DFT results

Within HSE06+D3(BJ)-ATM, the (100) face of tetragonal O₄SiSn in P-42₁m (11.3-Å-thick slab) is found to have a calculated bandgap energy of 3.6 eV.

Within GGA-PBEsol, monoclinic HfSiO₄ (hafnium silicate) in P2/c is found to have an average distance between Si and its 6 nearest neighbours of 1.826 Å.

Within GGA-PBE, monoclinic C₃GeSi₃Sn in Cm is found to have an E_form of 0.3 eV atom⁻¹.

The (110) face of monoclinic Ga₂Ni₃Sb₂ in C2/m (3.6-Å-thick slab) was studied in DFT-LDA, where its D(E) averaged from about 0.2 eV below to about 0.2 eV above EF equals 0.599 states/eV per atom.

Within r²SCAN, Se-site As in a sheet of SSeSn (As doping level: 14.3%) is found to have a calculated largest Eg near the Fermi energy of 0.768 eV and a calculated energy gap between occupied and unoccupied states of 0.000 eV.

Within GFN1-xTB (tight binding), Ga3AlP3Sb in Cm is found to have a mean atomic volume of 24 Å^3/atom.

Within r²SCAN+SOC, a neutral vacant B site in orthorhombic WB₄ (tungsten tetraboride) in Immm (+1.5% biaxial (001) strain, 40-atom supercell, W-rich conditions) (remark: doubtful: it includes the strain energy of another functional's geometry) is found to have a formation enthalpy of 2.2 eV.

Within GGA-PBEsol, a neutral vacant Ti site in cubic TiSiO₄ (titanium orthosilicate) in F-43m (supercell of 24 atoms) is found to have a calculated largest Eg near the Fermi energy of 2.853 eV and a calculated energy gap between occupied and unoccupied states of 0.235 eV.

Within DFT-LDA, W2MoSi6 in C2/m is found to have a D(E) averaged from about 0.4 eV below to about 0.4 eV above EF of 0.133 states/eV per atom.

Within r²SCAN, orthorhombic GeO₆Si₂ in C222 (remark: doubtful: it includes the strain energy of another functional's geometry) is found to have an alloy formation enthalpy from the P6422 parent compounds SiO₂ and GeO₂ of 3.504 meV atom⁻¹.

beta-TaNO in P21/c was studied in GGA-PBE, where its calculated largest Eg near the Fermi energy equals 1.924 eV and its calculated energy gap between occupied and unoccupied states equals 1.924 eV. In experiments on it, the band gap is 2.4 eV (powder, diffuse reflectance).

A neutral vacant O site (next to 1 Si) in monoclinic O₈SiSn₃ in C2/m (supercell of 36 atoms) was studied in GGA-PBE, where its largest displacement magnitude among host-lattice atoms equals 0.392 Å.

Within GGA-PBEsol, monoclinic LiNa₃O₁₂V₄ in C2 is found to have a mean atomic volume of 13 Å^3/atom.

The (100) face of monoclinic AgCo₂Cu₄ in C2/m (5.3-Å-thick slab) was studied in vdW-DF-C09, where its WF equals 4.7 eV.

Ti substituting for Ta in NaAgTa2S6 in C2/m (1 in 6) was studied in GGA-PBE, where its cell parameter a equals 14.44 Å, its b lattice parameter equals 3.414 Å, its c-axis lattice parameter equals 7.849 Å, its average distance from the dopant site to its 8 nearest neighbors equals 2.570 Å and its volumetric strain based on volume per atom equals -0.740 %.

The (110) face of tetragonal Cd₂SSe in P4/mmm (5.5-Å-thick slab) was studied in PBE+D3, where its calculated bandgap energy equals 0.8 eV.

Within r²SCAN, CoNiCu2Al6 in P3m1 (remark: doubtful: it includes the strain energy of another functional's geometry) is found to have an E_form of -0.4 eV atom⁻¹.

orthorhombic MoW₂ in Fmmm was studied in MACE-MPA-0 (machine-learned potential), where its E_form equals 0.0 eV atom⁻¹.

Hf4AuZn in C2/m was studied in GGA-PBEsol, where its cell parameter a equals 11.82 Å, its b lattice parameter equals 3.219 Å, its c-axis lattice parameter equals 6.397 Å, its crystal density equals 13.84 g/cm3, its average nearest-neighbor distance equals 2.904 Å and its conventional-cell β equals 105.7 degrees.

Within vdW-DF-cx, a (110)-oriented film of Al₂RhRu (approximately 10 Å thick, with Ti on the outermost Al sites) is found to have a WF of 4.5 eV.

Within DFT-LDA, an atomically thin sheet of tetragonal CdCl₂ (cadmium chloride) in P-4m2 (N = 5 layers) is found to have a cleavage energy Ecl of 0.3 J/m^2.

C-site P in rhombohedral C₂N₃Zr₅ in R-3m (P doping level: 25%) was studied in GGA-PBE, where its D(E) averaged from about 0.4 eV below to about 0.4 eV above EF equals 0.297 states/eV per atom.

wurtzite gallium nitride in P6₃mc was studied in PBE+D3(BJ), where its calculated largest Eg near the Fermi energy equals 1.699 eV and its calculated energy gap between occupied and unoccupied states equals 1.699 eV. In experiments on GaN (P63mc), the band gap is 3.44 eV (2H, direct).

Within HSE06@PBE, the (100) face of tetragonal zirconia (7.2-Å-thick slab) is found to have an electron affinity χ of 1.7 eV. Experimentally, ZrO2 (phase not stated) has an electron affinity of 2.07 eV.

Within PET-OMat-S (machine-learned potential), the (010) surface of InGaS3 in Cm (7.7 Å film) is found to have a specific surface energy of 0.2 J/m^2.

trigonal Hg₂SeTe in P3m1 was studied in DFT-LDA, where its mean atomic volume equals 31 Å^3/atom.

An atomically thin sheet of WTe₂ (tungsten ditelluride) was studied in GGA-PBE, where its D(E) averaged from about 0.4 eV below to about 0.4 eV above EF equals 0.218 states/eV per atom.

Within r²SCAN, the (311) face of cubic ThB₆ (thorium hexaboride) in Pm-3m (6.2-Å-thick slab) is found to have a WF of 4.3 eV. Experimentally, ThB6 (Pm-3m) has a work function of 2.92 eV (thermionic emission).

Within GGA-PBE, trigonal Cl₆Cu₃Li₂Na in P31m is found to have a CBM effective mass of 0.35 mₑ.

A sheet of TaSnS4 in P2/m (2 layers) was studied in PBE+D3(BJ), where its cleavage energy Ecl equals 0.4 J/m^2.

Within rev-vdW-DF2, a sheet of NbWS4 in Pmma (2 layers) is found to have a D(E) averaged from about 0.2 eV below to about 0.2 eV above EF of 0.477 states/eV per atom.

Ge-site Al in α-cristobalite germanium dioxide (1-in-8 replacement) was studied in GGA-PBE, where its total spin moment ms of the cell equals 1 Bohr magnetons and its maximum local spin moment equals 0.122 Bohr magnetons.